First-principles data

We ran B3LYP on PrPt2 (Fd-3m) and found that its cell volume per atom is 20.6 Å^3/atom. When it is measured, the volume is 19.09 Å³/atom (diffraction).